DFT results

Tl2LiMnH6 (P-3m1, No. 164) by LDA -> orbital magnetic moment μ_L of the most magnetic species 0.002 Bohr magnetons, Poisson's ratio ν_H in the Hill approximation 0.291, polycrystalline longitudinal sound velocity 2.389 km s⁻¹, polycrystalline transverse sound velocity 1.296 km s⁻¹, Debye temperature from elastic constants 195.0 K
HfPbO4 (Cmmm, No. 65) by HSE06 -> computed lowest direct bandgap 2.629 eV, Hill shear modulus 83.87 GPa, Young's modulus (Voigt–Reuss–Hill average) 219.7 GPa, Poisson's ratio ν_H in the Hill approximation 0.310, polycrystalline longitudinal sound velocity 5.660 km s⁻¹, polycrystalline transverse sound velocity 2.970 km s⁻¹
MgHgPb2As4 (I-4) by r2SCAN -> ρ 6.571 g/cm^3, mean nearest-neighbor separation 2.651 Å, lattice constant a 6.193 Å, cell length c 12.37 Å, mean bond length between the Pb site and its 4 nearest neighbours 2.723 Å
Ni4In3 (I4/mmm, No. 139) by r2SCAN -> ρ 9.052 g/cm^3, mean nearest-neighbor separation 2.575 Å, lattice constant a 3.094 Å, cell length c 22.20 Å, mean bond length between the Ni site and its 10 nearest neighbours 2.646 Å
CaP2S4 (I4/m, No. 87) by r2SCAN -> volume per atom 24 Å³/atom
alpha-carbon tetrafluoride (C2/c, No. 15), under 1 GPa pressure by DSH -> computed lowest direct bandgap 17.62 eV
Pt4NiGa (Cmmm, No. 65), ferromagnetic configuration by r2SCAN -> computed energy band gap 0.0 eV
aluminum tetraoxycarbide (Cmc21, No. 36), uniaxial [100] strain of -0.5% by r2SCANh -> computed energy band gap 5.1 eV
Zn2WO4 (C2/c, No. 15) by MACE-MPA-0 (machine-learned potential) -> Hill shear modulus 35.40 GPa, Young's modulus (Voigt–Reuss–Hill average) 90.11 GPa, Poisson's ratio ν_H in the Hill approximation 0.273, polycrystalline longitudinal sound velocity 4.256 km s⁻¹, polycrystalline transverse sound velocity 2.380 km s⁻¹, Debye temperature from elastic constants 324.4 K
HfZr2S3Se3 (R3, No. 146), uniaxial [11-20] strain of -1% by PET-MAD-S 1.6+D3(BJ) (machine-learned potential) -> volume per atom 24 Å³/atom
U2Rh2Sn (P4/mbm, No. 127), +3% isotropic strain within the (001) plane by r2SCAN -> D(E) averaged from about 0.2 eV below to about 0.2 eV above E_F 1.249 states/eV per atom, spin polarization near E_F 47.37 %, largest atomic spin magnetic moment 1.787 Bohr magnetons; vs expt.: unstrained U2Rh2Sn (P4/mbm): ordered moment 0.5 μB (single crystal, for U, single-crystal neutron diffraction)
GaInPAs (P2221, No. 17) by optB88-vdW -> volume per atom 25 Å³/atom
CaCdO2 (P4/mmm, No. 123) by vdW-DF2 -> bulk modulus 106 GPa
Pt5CuSi (P4/mmm, No. 123) by LDA -> D(E) averaged from about 0.2 eV below to about 0.2 eV above E_F 0.797 states/eV per atom
δ-AuSn (P63/mmc, No. 194), uniaxial [0001] strain of +1.5% by HSE06 -> computed energy band gap 0.0 eV; vs expt.: unstrained AuSn (B8_1, P63/mmc): band gap 0 eV (a metal, no gap)
PtNi6Au (P4/mmm, No. 123) by r2SCAN -> D(E) averaged from about 0.2 eV below to about 0.2 eV above E_F 1.287 states/eV per atom, spin polarization near E_F -76.03 %, largest atomic spin magnetic moment 0.801 Bohr magnetons
ZrTi2Pt (Ama2, No. 40) by r2SCAN -> volume per atom 17 Å³/atom
NiPd5In4 (C2/m, No. 12) by HSE06 (remark: doubtful) -> D(E) averaged from about 0.2 eV below to about 0.2 eV above E_F 0.302 states/eV per atom
vanadium monotelluride (Cmcm, No. 63), uniaxial [100] strain of +1.2% by SevenNet-0 (machine-learned potential) (remark: doubtful: it relaxed to a cell whose proportions differ from the given one's by over 8%) -> volume per atom 22 Å³/atom; vs expt.: unstrained VTe (P63/mmc): volume 20.61 Å³/atom (diffraction)
Mn4Rh4Ir3PtSi4 (P-43m, No. 215) by HISS -> magnetization M 1.3 Bohr magnetons per atom
AgCu2In5 (Cm, No. 8), -2.4% isotropic strain within the (001) plane by HSE06 -> volume per atom 21 Å³/atom
rock-salt SrO (Fm-3m) by r2SCAN+D3(BJ) -> reciprocal of the direction-averaged inverse hole effective mass 0.879 m0, Hill shear modulus 61.84 GPa, Young's modulus (Voigt–Reuss–Hill average) 152.8 GPa, Poisson's ratio ν_H in the Hill approximation 0.236, polycrystalline longitudinal sound velocity 5.956 km s⁻¹, polycrystalline transverse sound velocity 3.502 km s⁻¹; vs expt.: shear modulus 58.7 GPa, Young's modulus 143 GPa (cubic, polycrystal, 293 K, isotropic average from single-crystal data), Poisson's ratio 0.235 (isotropic average of measured elastic constants), longitudinal speed of sound 5.761 km/s (240 K, Hill average of single-crystal elastic constants), transverse speed of sound 3.43 km/s (300 K, Hill average of single-crystal elastic constants)
Rh3IrAl4 (P4/mmm, No. 123), under 10 GPa pressure by TM -> D(E) averaged from about 0.2 eV below to about 0.2 eV above E_F 0.248 states/eV per atom
MgTaCu4 (F-43m, No. 216) by PBEsol -> enthalpy of formation 0.1 eV per atom